Calculated properties

1. C2H4N2S2 (P21/c): PET-OMat-S+D3(BJ) (machine-learned potential) volume 11.8 Å³/atom
2. KNa2Ag3O6 (C2/m): hybrid DFT (HSE06) calculated band gap 1.91 eV
3. ScFeSi (Pnma): MS2 density of states within about 0.4 eV of the Fermi level 0.907 states/eV per atom
4. LaInSeTe (R3m): TPSS calculated smallest direct gap 1.614 eV
5. Ag₂CoSnS₄ (I4̄): hybrid DFT (HSE06) mean electron mass 0.29 m_e
6. Y₂ScAlO₆ (R3̄): DFT-PBEsol (remark: without LO-TO splitting) top optical phonon 714 cm-1
7. beta-SrSi2 (I41/amd): TM volume 22.0 Å³/atom; vs experimental value: volume 22.63 Å³/atom (diffraction)
8. dinickel boride (I4/mcm), strained +2.25% in shear between [001] and [100]: PET-OMAD-S (machine-learned potential) energy relative to the unstrained cell 1.214 meV/atom, shear stress 2.023 GPa
9. CdPb₃Zn₂O₆ (Cmm2), at the lattice parameters of CdSn₃Zn₂O₆: hybrid DFT (HSE06) calculated smallest direct gap 1.453 eV
10. Te2SeSO8 (Cm): TASK hole mass (harmonic mean over directions) 3.583 m_e
11. Ga₂Se₂Te (I4₁md): MS-PBEl volume 30.2 Å³/atom; vs experimental value: volume 28.26 Å³/atom (diffraction)
12. RbKTe₅ (Cm): N12 (remark: doubtful) mean electronic relative permittivity 14.98, long-wavelength refractive index (mean over directions) 3.871
13. Mn₂CoSi₃ (Cmmm): DFT (r2SCAN) lattice constant a 4.934 Å, lattice constant b 8.284 Å, lattice constant c 3.938 Å, density 5.221 g/cm³, mean distance to the nearest neighbour 2.412 Å, shortest distance from Co to its first shell of neighbours 2.410 Å
14. C8H7ClO2Ru (P-1): rVV10 energy of formation -0.33 eV/atom
15. ordered RhI₂.₅Br₀.₅ (Cm): PBEsol+DMFT largest lasting moment of a d shell in the paramagnet 0.000 μB, largest instantaneous moment of a d shell 1.133 μB
16. FeCoCl3I (P1), on the lattice of CuCoCl3I: hybrid DFT (HSE06) largest spin moment on one atom 3.579 μB